Task: estimate the DFT-HSE06 result for orthorhombic PbO (space group Pbcm).
Answer: calculated least direct gap 3.62 eV, density 8.52 g/cm³ and energy above competing phases 19 meV/atom
In the lab, PbO (Pbcm) shows a density of 9.64 g/cm³ (massicot (orthorhombic)). In the lab, PbO (P4/nmm) shows a smallest direct gap of 2.84 eV (300 K, optical absorption).

Q: What does DFT-HSE06 give for LiInSnTe4 (space group I-4)?
A: The calculated least direct gap is 1.89 eV.

Q: What does DFT-r2SCAN give for SrZnF4 (space group Cmc21)?
A: The hydrostatic piezoelectric coefficient is 2.3 pC/N, the least principal strain coefficient in a field along the polar axis is -3.7 pC/N, the largest piezoelectric shear coefficient is 37.8 pC/N and the largest coupling of a shear thickness vibration is 17.8 %.

Task: estimate the DFT-r2SCAN result for hexagonal Ti<sub>3</sub>SnB<sub>4</sub> (space group P-6m2).
Answer: density 5.69 g/cm³, energy above competing phases 11 meV/atom, cohesive energy 6.18 eV/atom and states at Fermi level 0.27 per eV per atom

Task: estimate the r2SCAN+rVV10 result for monoclinic TiO(SeO<sub>4</sub>) (space group Cc).
Answer: volume 12.8 Å³/atom

Q: What does r2SCAN, averaged at 300 K give for monoclinic Zn<sub>3</sub>Be<sub>2</sub>Te<sub>5</sub> (space group C2)?
A: The mean hole mass is 0.512 mₑ.

Q: What does DFT-PBEsol give for hexagonal SrGaSi (space group P-6m2)?
A: The logarithmic mean energy of the phonons that couple is 4.5 meV, the London penetration depth without defects is 80 nm, the coherence length without defects is 31 nm, the spread of the superconducting gap over the Fermi surface is 27 % and the product of λ and the phonons' mean square energy is 162 meV².

Q: What does DFT-r2SCAN give for cubic PdBe<sub>4</sub>Cd (space group F-43m)?
A: The volume is 10.8 Å³/atom.

Q: What does linear response in PBEsol give for tetragonal SrLa<sub>4</sub>Cd<sub>2</sub> (space group I4/mmm)?
A: The electron-phonon coupling λ is 1.18.

Q: What does derived from a calculation of masses (PBEsol's bands fitted to HSE06's, with spin-orbit coupling) give for 2H-MoSeS (space group P63mc)?
A: The limited density-of-states mass of the electrons in HSE06 is 1.77 mₑ.

Task: estimate the DFT-r2SCAN result for cubic Pd<sub>3</sub>AuH (space group Pm-3m).
Answer: density 13.28 g/cm³, cohesive energy 3.70 eV/atom and states at Fermi level 0.63 per eV per atom

Task: estimate the DFT-HSE06 result for CuGeSiP3 (space group Cc).
Answer: calculated least direct gap 0.92 eV

Task: estimate the DFT-r2SCAN result for cubic RbInH<sub>4</sub> (space group F-43m).
Answer: density 2.75 g/cm³ and cohesive energy 2.17 eV/atom

Q: What does DFT-HSE06 give for monoclinic PbWO<sub>3</sub>(TeO<sub>3</sub>) (space group Cm)?
A: The calculated band gap is 3.39 eV.

Task: estimate the isotropic Eliashberg theory in r2SCAN result for hexagonal LiN<sub>2</sub> (space group P6<sub>3</sub>/mmc).
Answer: superconducting temperature by isotropic Eliashberg theory 0.1 K

Q: What does derived from a calculation of masses (PBEsol's bands fitted to HSE06's, with spin-orbit coupling) give for orthorhombic PbS (space group Cmcm)?
A: The limited density-of-states mass of the electrons in HSE06 is 0.33 mₑ.